| Compound | Symmetry | Case | Functional | Result | experiment |
|---|---|---|---|---|---|
| CuAlF6 | R-3 | - | r²SCAN | largest local magnetic moment (spin contribution) 1.274 μ_B | - |
| Sr6ZrO8 | Fm-3m, #225 | uniaxial strain ε = +3% along [111] | rigid-ion Morse (force field) | volume 18.0 Å3/atom | - |
| Pt4ZnGe2 | P4/mmm, #123 | - | PET-OMat-S (machine-learned potential) | bulk modulus 162 GPa | - |
| La2O3 | C2/m, #12 | - | PET-OMat-S+D3(BJ) (machine-learned potential) | volume 16.2 Å3/atom | La2O3 (Ia-3): volume 18.62 Å³/atom (diffraction) |